formula; symmetry; case; measured; method; remark; result
tetragonal Ga4CuLi3S8; P-4, #81; -; -; the study of doping limits (r2SCAN, against HSE06's band edges); -; "p-type Fermi-level pinning energy above the valence-band maximum 0.30 eV; n-type doping limit below the conduction band minimum 1.10 eV"
hexagonal Hg2Fe3Th; P6/mmm, #191; -; -; r²SCAN; -; "density 11.72 g/cc; energy relative to competing phases 387 meV atom⁻¹; cohesive energy per atom 3.27 eV/atom; N(E_F) 0.61 per eV per atom"
MgCoCrO4; P4122; -; -; HSE06; -; theoretical E_gap 1.81 eV
L12 Ni3Ge; -; (221) surface; -; r2SCAN+rVV10; -; vacuum work function 4.70 eV
BiTeI; P-3m1; -; BiTeI (P3m1): density 6.91 g/cm³; rev-vdW-DF2; -; "density 6.70 g/cc; energy relative to competing phases -28 meV atom⁻¹"
tetragonal Pd5Y2Si2; P4/mmm, #123; (001) surface; -; r²SCAN; -; γ_surf 1.33 J/m2
Be3BN3; P63/mmc; -; -; a fit to the RPA's screening (on r2SCAN's bands); -; range-separation parameter of the model dielectric function 1.45 Å⁻¹
trigonal Hg2V2C; P-3m1, #164; (0001) surface; -; r²SCAN; -; vacuum work function 4.64 eV
CaO; P63/mmc; -; CaO (Fm-3m): volume 13.97 Å³/atom (293 K, diffraction); HSE06; -; V/N 13.8 Å3/atom
monoclinic Ag9Mg5; Cm, #8; -; -; r²SCAN; -; "modulus of elasticity in shear 30 GPa; Young's modulus (Y) 80 GPa"
rhombohedral In2As3P3; R3m, #160; -; -; r2SCAN+rVV10; -; V/N 21.5 Å3/atom
monoclinic BiKSe2; C2/c, #15; -; -; r2SCAN+rVV10; -; net magnetic moment μ 0.00 μB/atom
monoclinic Ag3CsSe2; C2/m, #12; -; -; r2SCAN+rVV10; -; "modulus of elasticity in shear 14 GPa; Young's modulus (Y) 38 GPa"
monoclinic PdMo2; C2/m, #12; -; -; r²SCAN; -; heat of formation -0.01 eV/atom
monoclinic V2ZnO6; C2/c, #15; (110) surface, differently terminated; -; r2SCAN+U+rVV10; -; γ_surf 0.50 J/m2
MgMo3S4; P-1; -; -; r2SCAN+rVV10; -; V/N 18.2 Å3/atom
orthorhombic Zn3Pt5; Cmmm, #65; -; -; r²SCAN; -; "density 16.75 g/cc; cohesive energy per atom 4.60 eV/atom; N(E_F) 0.522 per eV per atom"
Y5Ni3; Cmcm; (010) surface; -; r²SCAN; on (010), C next to Y, H to Ni; r2SCAN dissociative adsorption energy of CH4 (adjacent fragments) -1.03 eV
monoclinic TiAl2O5; C2/c, #15; (10-1) surface; -; r²SCAN; may be polar; γ_surf 2.16 J/m2
triclinic VFeO4; P-1, #2; -; VFeO4 (Cmcm): volume 11.86 Å³/atom (diffraction); r2SCAN+U; -; V/N 15.3 Å3/atom
orthorhombic GaLiSe2; Pna21, #33; -; -; r2SCAN+rVV10; -; "modulus of elasticity in shear 19 GPa; Young's modulus (Y) 50 GPa"
rhombohedral WSi2P4; R3m, #160; (11-20) surface; -; r²SCAN; -; γ_surf 1.39 J/m2
orthorhombic MnTaB; Pnma, #62; -; -; r²SCAN; -; V/N 11.3 Å3/atom
tetragonal Au2RhSc2; I4/mmm, #139; -; -; r²SCAN; -; "modulus of elasticity in shear 35 GPa; Young's modulus (Y) 97 GPa"
orthorhombic SnSc2O; Pnma, #62; -; -; r²SCAN; -; V/N 19.5 Å3/atom
monoclinic Al2Fe8Si; C2/m, #12; -; -; r²SCAN; -; "density 6.66 g/cc; energy relative to competing phases 41 meV atom⁻¹; cohesive energy per atom 4.64 eV/atom; N(E_F) 0.58 per eV per atom"
monoclinic Sn2CaBa; P21/m, #11; -; -; r²SCAN; -; bulk modulus B_0 35 GPa
perovskite MnCaO3; Pnma, #62; ion: H, by: interstitial, directions: 1; -; r2SCAN (on a learned potential's structures, which DFT didn't relax again where its forces were small, with any size correction from that potential's own relaxations); -; E_m (H_i, lowest-barrier path) 0.43 eV
orthorhombic Mo2PdO8; Pnnm, #58; -; -; HSE06; -; heat of formation -1.38 eV/atom
CaAlCrO4; Pnma; -; -; r²SCAN; -; "modulus of elasticity in shear 126 GPa; Young's modulus (Y) 313 GPa"
orthorhombic InMgSbTe; I212121, #24; -; -; HSE06; -; theoretical E_gap 1.60 eV
rhombohedral AuYS2; R-3m, #166; -; -; r²SCAN; -; net magnetic moment μ 0.00 μB/atom